DFT results

PBE0 predicts that In5Al3AsPSb6 in Pm has a computed band-gap energy of 1.4 eV.

hybrid DFT (HSE06) predicts that the (11-20) face of trigonal AlBN2 in P3m1 (4.3 Å film) has a computed band-gap energy of 3.2 eV.

PBE0 gives trigonal In5Ga3Te2Se2S4 in P3m1 a computed band-gap energy of 1.2 eV.

WC gives the (1 1 1) face of nickel (8.1 Å film) a computed band-gap energy of 0.0 eV. In the lab, bulk Ni (Fm-3m) shows a band gap of 0 eV (a metal, no gap).

DFT (r2SCAN) gives ilmenite NaSbO3 in R-3 a computed band-gap energy of 3.2 eV. Experimentally, NaSbO3 (R-3) has a band gap of 3.6 eV (ilmenite).

DFT (PBE) gives rhombohedral Cd8Se4Te3S in R3m a computed band-gap energy of 0.2 eV.

HSE06@PBE gives rhombohedral yttrium indium aluminum oxide YInAl2O6 in R3 a computed band-gap energy of 5.1 eV.

HSEsol gives the (1 0 0) face of anatase (titanium dioxide) (5.7 Å film) a computed band-gap energy of 3.6 eV. Experimentally, bulk TiO2 (anatase, I41/amd) has a band gap of 3.2 eV.